DFT results

Formula & Space group & Case & Theory & Result & experiment \\
\hline
SnRb$_{2}$O$_{2}$ & P2$_{1}$2$_{1}$2$_{1}$ & - & r²SCAN & atomic volume 24 Å3/atom & volume 24.10 Å³/atom (diffraction) \\
CoFe$_{3}$Ta$_{2}$ & P6$_{3}$/mmc & - & r²SCAN & density ρ 12.20 g/cc; ΔE vs. competing phases 44 meV/atom; E$_{coh}$ per atom 5.87 eV/atom; density of states at the Fermi level 1.00 per eV per atom & - \\
V5O6 & C2/m & - & r²SCAN & highest magnetic moment on any atom 1.81 μ_B; saturation magnetic polarisation J$_{s}$ 0.00 T; magnetic energy difference ΔE = E$_{other}$ − E$_{FM}$ (lowest-energy other order) -281 meV per magnetic atom & - \\
Li2HfO3 & C2/c & compare: structure & RPBE & volume calculated with the RPBE functional 10.64 Å3/atom; formation energy computed using the RPBE functional -2.622 eV/atom & formation enthalpy -1774 kJ/mol (monoclinic, 298 K) \\
Zr$_{3}$Lu$_{2}$O$_{9}$ & P1 & - & r²SCAN & density ρ 7.47 g/cc; ΔE vs. competing phases 29 meV/atom; E$_{coh}$ per atom 7.43 eV/atom & - \\
SnPtBr$_{6}$ & R$\bar{3}$ & - & rev-vdW-DF2 & density ρ 5.64 g/cc; ΔE vs. competing phases 58 meV/atom & - \\
antifluorite Rb2Se & Fm-3m & - & HSE06 under pressure (with r2SCAN+rVV10's cells and pressures) & dE_g/d ln V of the lowest direct gap (HSE06) -3.37 eV & - \\
Zn$_{2}$CsF$_{5}$ & I4$_{1}$md & - & GGA-PBE & density ρ 4.07 g/cc; ΔE vs. competing phases 29 meV/atom; E$_{coh}$ per atom 3.49 eV/atom & - \\
FeCaGe$_{2}$O$_{6}$ & C2/c & - & r2SCAN+U & calculated E$_{g}$ (direct) 1.48 eV & - \\
Ga$_{2}$BaSe$_{4}$ & I422 & - & HSE & calculated band gap E$_{g}$ 2.9 eV & - \\
YMnCo4 & P63/mmc & - & r²SCAN & total magnetic moment per atom 1.6 μB per atom & - \\
IrAu$_{3}$I$_{6}$ & R$\bar{3}$ & - & r2SCAN+rVV10 & formation energy from the elements -0.1 eV/atom & - \\
Fe$_{2}$SrKO$_{6}$ & Fm$\bar{3}$m & - & r²SCAN & atomic volume 11 Å3/atom & - \\
bismuth monobromide & C2/m & - & r2SCAN+rVV10 & density ρ 6.91 g/cc; ΔE vs. competing phases 15 meV/atom; E$_{coh}$ per atom 2.52 eV/atom & - \\
iron palladium & R$\bar{3}$m & - & r²SCAN & density ρ 9.79 g/cc; ΔE vs. competing phases 94 meV/atom; E$_{coh}$ per atom 4.41 eV/atom; density of states at the Fermi level 0.88 per eV per atom & - \\
TiFe$_{2}$Co$_{3}$O$_{8}$ & R$\bar{3}$m & - & r2SCAN+U & total magnetic moment per atom 0.1 μB per atom & - \\